compound  symmetry  case  lab value  functional  cell volume per atom [Å^3/atom]
Cu$_2$GeLaSn  I4mm  -  -  r2SCAN  20
RhHf  Pm-3m  -  volume 16.80 Å³/atom (diffraction)  MACE-MPA-0 (machine-learned potential)  18
BaGeSr  F-43m  -  -  AM05  40
CaRhSn  P4/nmm  -  -  HSE06  23
FeGaRhZr  F-43m  (001)-plane biaxial strain: +1.5%  -  PBEsol  15
Bi$_4$Se$_5$Te  Cm  -  -  rVV10  31
NiPtCu8  P4/m  -0.8% biaxial strain in the (001) plane  -  HSE06  12
AlCo$_2$Si$_2$  P-3m1  (10-10)-plane biaxial strain: -0.75%  -  HSE12s  12